DFT results

Formula & Symmetry & System & Method & Remark & Result & experimental value \\
\hline
tetragonal ordered Ti$_{0.5}$Zr$_{0.5}$Zn & P4/mmm, tetragonal & - & SevenNet-0 (machine-learned potential) & - & energy of formation -0.24 eV/atom & - \\
trigonal C$_2$Sc$_3$ & P$\bar{3}$m1, trigonal & at 5 GPa & HSE06 hybrid DFT & - & volume 15.7 Å³/atom & - \\
Gd3ScO & Pm-3m & -2.4% biaxial strain in the (001) plane & HSE06 hybrid DFT & not the ground state & density of states within about 0.2 eV of the Fermi level 0.522 states/eV per atom; spin polarisation near the Fermi level 13.23 %; largest spin moment on one atom 7.316 μB; energy relative to the unstrained cell 9.292 meV/atom; mean in-plane stress, positive in tension -2.680 GPa & - \\
SrMgAgBi & F-43m & - & PET-OMAD-S (machine-learned potential) & - & longitudinal speed of sound in a polycrystal 2.769 km/s; transverse speed of sound in a polycrystal 1.143 km/s; elastic Debye temperature 129.7 K & - \\
tetragonal AgIn$_2$Zr & P4/mmm, tetragonal & - & r2SCAN meta-GGA & - & lowest optical phonon at the zone centre (negative if imaginary) 86.78 cm⁻¹ & - \\
orthorhombic CrMoPt$_8$V$_2$ & Fmmm, orthorhombic & - & r2SCAN+rVV10 & not the ground state; doubtful & volume 14.5 Å³/atom & - \\
trigonal NbPt$_3$Se$_2$Te$_6$ & P3m1, trigonal & - & rVV10 & - & volume 26.1 Å³/atom & - \\
orthorhombic ordered AlP$_{0.5}$Sb$_{0.5}$ & Pmc2$_1$, orthorhombic & +1% biaxial strain in the (001) plane, other dimensions held & PET-OMat-S+D3(BJ) (machine-learned potential) & - & energy relative to the unstrained cell 2.505 meV/atom; mean in-plane stress, positive in tension 1.614 GPa & - \\
trigonal ordered Mg$_{0.375}$Hg$_{0.125}$Zn$_{0.5}$Te & P3m1, trigonal & - & DFT (PBEsol) & - & bulk modulus 42 GPa & - \\
AgHS & Aem2 & - & PET-OMat-S+D3(BJ) (machine-learned potential) & doubtful: it relaxed to a cell whose proportions differ from the given one's by over 8% & energy of formation -0.13 eV/atom & - \\
rock-salt TiN & Fm-3m & +2.4% biaxial strain in the (111) plane & HISS & - & volume 9.5 Å³/atom & unstrained TiN (Fm-3m): volume = 9.49 Å³/atom (diffraction) \\
trigonal Cd$_3$Mg$_3$Se$_5$Te & P3m1, trigonal & - & DFT (PBEsol) & - & volume 28.2 Å³/atom & - \\
Sn3S4Se2 & C2/m & - & HSE06+D3(BJ) & - & calculated band gap 1.62 eV & - \\
monoclinic ordered In$_{0.75}$Ga$_{0.25}$Te$_{0.25}$Se$_{0.5}$S$_{0.25}$ & Cm, monoclinic & - & r2SCAN+D3(BJ) & - & energy of formation -0.59 eV/atom & - \\
monoclinic InNa$_2$O$_4$Y & P2/m, monoclinic & - & r2SCAN meta-GGA & - & static permittivity 12.0 & - \\
antiperovskite InLa$_3$O & - & at 1.5 GPa & DFT (PBEsol) & - & lowest optical phonon at the zone centre (negative if imaginary) 91.53 cm⁻¹ & - \\